Relaxed structures from a DFT study of InGaZnO4 (R3m) with Sb on 11.1% of the Zn sites (1.4×10²¹ cm⁻³); crystal with Ga and Zn in separate layers, periodic array of neutral dopants, at the undoped r2SCAN lattice

They can include metastable forms, forms that only their symmetry keeps from distorting, and reference structures, such as a clean host or a free molecule. Many lattices were held, and may come from another functional.

A doped cell (9 Ga, 9 In, 36 O, 1 Sb and 8 Zn atoms), relaxed in r2SCAN on the undoped crystal's lattice:
63
Lattice="-4.966 8.6013 0 9.932 0 0 4.966 -0.9557 -8.5883" pbc="T T T"
Zn 4.981 -0.933 -8.586
Zn 9.938 1.912 -8.565
O 6.655 3.871 -8.067
O 5.007 6.604 -8.102
O 8.271 0.949 -8.043
O 11.541 0.879 -8.018
O 4.953 0.987 -8.046
O 9.853 3.831 -8.02
O 1.661 6.672 -8.032
O 8.298 6.701 -8.029
O 2.843 3.582 -7.844
O 4.886 4.713 -6.233
O 3.359 7.634 -6.16
Ga 4.972 0.966 -6.062
Ga 8.288 0.957 -6.06
O 6.63 1.932 -6.134
O 9.936 1.914 -6.1
Ga 9.892 3.824 -6.061
Ga 1.666 6.709 -6.067
Ga 8.275 6.697 -6.064
O 6.587 7.595 -6.093
O 0.005 7.661 -6.082
Ga 11.563 0.911 -6.047
O 3.294 1.816 -5.992
Ga 3.177 3.731 -5.988
Ga 6.608 3.815 -6.011
O 8.232 4.784 -6.048
Ga 4.96 6.649 -6.002
O 1.581 4.816 -5.918
O 1.631 0.935 -4.089
O 5.002 1.008 -4.11
O 8.276 0.961 -4.117
O -0.04 3.797 -4.105
O 3.354 3.802 -4.099
O 6.568 3.837 -4.102
O 4.969 6.636 -4.093
O -1.651 6.714 -4.12
O 1.712 6.766 -4.139
In 1.682 4.788 -3.182
In 8.265 4.788 -3.112
In 0.027 7.71 -3.129
In 3.309 1.9 -3.016
In 6.631 1.925 -3.007
In 9.931 1.913 -3.015
In 4.964 4.771 -2.951
In 6.628 7.647 -3.022
In 3.328 7.662 -3.022
O 0.101 5.81 -2.119
O 3.339 -0.013 -1.976
O 6.632 0.009 -1.983
O 9.939 -0.004 -1.962
O 1.656 2.911 -1.997
O 8.276 2.905 -1.975
O 3.286 5.737 -1.999
O 6.66 5.738 -1.972
O 4.967 2.862 -1.943
Zn 3.339 5.789 -0.056
Zn 3.296 0.016 -0.015
Zn 1.672 2.83 -0.04
Zn 8.202 2.777 -0.016
Sb -0.144 5.586 -0.046
Zn 6.501 5.744 -0.025
Zn 1.697 8.59 -0.039
